When HfZrW<sub>2</sub>Ag<sub>2</sub> (Imma) is calculated with PBEsol, the volume is 17.6 Å³/atom.
When AlPt<sub>5</sub>P (P4/mmm) is calculated with mBEEF, the volume is 14.4 Å³/atom.
We ran optPBE-vdW on Mg5Pt6In (Immm) and found that its volume is 16.4 Å³/atom.
We ran r2SCAN on RbKMoCl<sub>4</sub>Br<sub>2</sub> (C2) and found that its volume is 29.5 Å³/atom.
When TaNb<sub>8</sub> (Immm) is calculated with PET-MAD-S 1.6 (machine-learned potential), the volume is 18.2 Å³/atom.
When In4N2PSb (Cm) is calculated with PBEsol, the volume is 21.7 Å³/atom.
We ran B1WC on ZnCdSn<sub>2</sub>O<sub>6</sub> (R3) and found that its volume is 11.7 Å³/atom.
When BaCu2P2 (P4/nmm) is calculated with r²SCAN+D3(BJ), the volume is 17.8 Å³/atom.
We ran r2SCAN on Ba<sub>4</sub>SiGeO<sub>8</sub> (Pm) and found that its volume is 17.7 Å³/atom.
We ran HSE06 on Rb<sub>2</sub>SrSn<sub>2</sub>Se<sub>4</sub> (C2/m) and found that its volume is 33.8 Å³/atom.
When Sc<sub>5</sub>As<sub>4</sub>Se (I4/m) is calculated with PET-OMAD-S (machine-learned potential), the volume is 19.8 Å³/atom.
We ran PBEsol on Ti<sub>4</sub>CrAlN<sub>2</sub> (P-6m2) and found that its volume is 12.5 Å³/atom.
We ran CHGNet 0.3.0 (machine-learned potential) on KNdS<sub>2</sub> (R-3m) and found that its volume is 28.3 Å³/atom. Measurements on KNdS2 (R-3m) find a volume of 27.39 Å³/atom (301 K, diffraction).
We ran PBEsol on MgCd<sub>3</sub>SeTe<sub>3</sub> (P3m1) and found that its volume is 32.4 Å³/atom.
When Ca<sub>4</sub>Zn<sub>3</sub>Cd (Fmmm) is calculated with r2SCAN, the volume is 25.3 Å³/atom.
We ran PBEsol on Mn2VS4 (C2/m) and found that its volume is 14.2 Å³/atom.